Simulation summary

Crystal, Symmetry, Case, measured, Method, Remark, Result
tetragonal GaIr2Zn, P4/mmm, -, -, DFT-PBEsol, -, Θ_D (elastic) 361.8 K
hexagonal CCsFO3Sr, P-6m2, -, -, vdW-DF-cx, -, calculated direct band gap 4.457 eV
HgAl2Te4, I-4, -, -, DFT (LDA), -, reciprocal of the direction-averaged inverse hole effective mass 0.230 m_0
orthorhombic Ca2Cl5Rb, Immm, under +1.2% shear between [010] and [100], -, DFT-HSE06, -, average nearest-neighbor distance 2.865 angstrom; shortest Ca nearest-neighbour distance 2.711 angstrom; first-shell Ca bond distance (max.) 2.882 angstrom
TiNiAl2, Cmcm, on the lattice of ScNiAl2, -, DFT-PBEsol, -, density of states within about 0.2 eV of the Fermi energy 0.712 states/eV per atom
cubic Ni2Ti, Fd-3m, +1.6% uniaxial strain parallel to [001], -, EAM (force field), -, strain energy 1.497 meV per atom; uniaxial stress (tension positive) 2.242 GPa
Ti6FeRuRh4, I4/mmm, -, -, OFR2, doubtful: it includes the strain energy of another functional's geometry, mixing energy relative to Ti3FeRh2 and Ti3RuRh2 in the P4/mmm structure 5.466 meV per atom
tetragonal Mo3NbTa2, P4/mmm, -, -, DFT-r2SCAN, -, ρλ along the c-axis 7.926 10⁻¹⁶ Ω m²
cubic AsBa2InO6, Fm-3m, -, -, DFT-PBEsol, -, polycrystalline P-wave velocity 6.140 km/s; transverse elastic wave velocity in the polycrystal 3.571 km/s; Θ_D (elastic) 501.0 K
tetragonal Co4Mn3Pb, I4/mmm, -, -, DFT-PBEsol, -, atomic volume 12.3 A^3/atom
orthorhombic I4Na2Pb, Cmmm, (001) plane strained biaxially by -2.4%, -, DFT-r2SCAN, -, minimum optical phonon frequency ω_min at the Γ point (imaginary modes negative) 33.15 1/cm; average ε_∞ 4.122; directionally averaged long-wavelength refractive index 2.030
cubic CInPt3, Pm-3m, -, -, DFT-r2SCAN, without LO-TO splitting, highest optical phonon frequency at Γ 341 1/cm
monoclinic Pb3SSeSnTe2, Pm, -, -, DFT-PBEsol, -, Voigt–Reuss–Hill shear modulus 22.49 GPa; Young's modulus E in the Hill approximation 57.76 GPa; frequency of the highest optical mode at Γ in the computed cell 185.1 1/cm; mixing energy relative to SnPb3STe3 and SnPb3SSe3 in the Pmm2 structure 4.446 meV per atom; Poisson's ratio (Hill) 0.284; polycrystalline P-wave velocity 3.126 km/s
tetragonal Be2SSe, P-4m2, -, -, PET-OMat-S (machine-learned potential), -, atomic volume 15.9 A^3/atom
ZrO2, P42/nmc, -2% biaxial strain in the (100) plane, "unstrained ZrO2 (P42/nmc): thermal conductivity 2.3 W/(m K) (TZP ceramic); unstrained ZrO2 (tetragonal, P42/nmc): thermal conductivity 2.5 W/(m K) (ceramic, 293 K, Y2O3-stabilised (Y-TZP))", DFT-PBEsol, -, minimum optical phonon frequency ω_min at the Γ point (imaginary modes negative) 109.9 1/cm; isotropic average of the lattice thermal conductivity tensor at room temperature 7.149 W m⁻¹ K⁻¹; in-plane (⊥ c) lattice thermal conductivity at room temperature 8.007 W m⁻¹ K⁻¹; κ_L along the c axis at room temperature 5.434 W m⁻¹ K⁻¹; average κ_L at room temperature (isotopically pure) 7.181 W m⁻¹ K⁻¹
Sr2Ir3Cu, R-3m, -, -, vdW-DF-cx, -, atomic volume 18.5 A^3/atom
rhombohedral Ca2Pt3Rh, R-3m, under +4.5% shear between [1-100] and [0001], -, DFT-r2SCAN, -, average nearest-neighbor distance 2.807 angstrom; shortest Ca nearest-neighbour distance 3.099 angstrom; first-shell Ca bond distance (max.) 3.306 angstrom
trigonal HfN3Sc2, P-3m1, -, -, DFT-PBEsol, -, density of states within about 0.2 eV of the Fermi energy 0.174 states/eV per atom; Voigt–Reuss–Hill shear modulus 180.2 GPa; Young's modulus E in the Hill approximation 430.0 GPa; elastic tensor component C11 476.0 GPa; elastic tensor component C12 111.3 GPa; elastic tensor component C13 117.0 GPa
monoclinic GaInSTe, Pm, -, -, DSH, -, calculated VBM–CBM gap 1.44 eV
rhombohedral Be3HgS3Se, R3m, -, -, DFT-PBEsol, -, minimum optical phonon frequency ω_min at the Γ point (imaginary modes negative) 35.99 1/cm
beta-Ga2O3, C2/m, -, "volume 10.44 Å³/atom (273 K, diffraction)", DFT-PBEsol, -, atomic volume 10.6 A^3/atom
tetragonal CoHfRh2, P4/mmm, -, -, DFT-r2SCAN, -, atomic volume 14.7 A^3/atom
trigonal FH2K3, P-3m1, -, -, DFT-HSE06, -, calculated VBM–CBM gap 4.66 eV
rhombohedral CGeSi6, R3m, "+2.4% [1-100] uniaxial strain, lateral dimensions fixed", -, BEEF-vdW, -, density of states within about 0.2 eV of the Fermi energy 0.043 states/eV per atom; strain energy 5.580 meV per atom; uniaxial stress (tension positive) 4.010 GPa
Ga2AlN3, I-4m2, -1.6% uniaxial strain along [110], "Ga2AlN3 (alloy, P63mc): band gap 4.09 eV (film, photoluminescence peak)", DFT-HSE06, -, calculated VBM–CBM gap 3.73 eV
orthorhombic Nb2Ti6VZn3, Cmmm, (001) plane strained biaxially by +1.2%, -, HISS, -, atomic volume 16.3 A^3/atom
CaMn2NP, Cmcm, -, -, AM05, -, magnetic moment per atom 0.38 Bohr magnetons per atom
cubic CuPRu, F-43m, -, -, SevenNet-l3i5 (machine-learned potential), -, bulk modulus B_0 159 GPa
CN2OS2, P212121, -, -, rVV10, -, electron band mass 2.34 m_0
trigonal AsGaInP, P3m1, -, -, DFT-r2SCAN, -, elastic tensor component C33 154.2 GPa; elastic tensor component C44 31.77 GPa; Poisson's ratio (Hill) 0.263; Vickers hardness H_V from an empirical formula 5.903 GPa; polycrystalline P-wave velocity 4.946 km/s; transverse elastic wave velocity in the polycrystal 2.804 km/s
orthorhombic Al3PtRhRu, Amm2, (001) plane strained biaxially by +1.5%, -, DFT-r2SCAN, -, density of states within about 0.2 eV of the Fermi energy 0.214 states/eV per atom; strain energy 6.975 meV per atom; mean in-plane normal stress in the tension-positive convention 5.306 GPa
orthorhombic Ag2LaPt3, Cmmm, -, -, r2SCAN+SOC, -, density of states within about 0.2 eV of the Fermi energy 0.415 states/eV per atom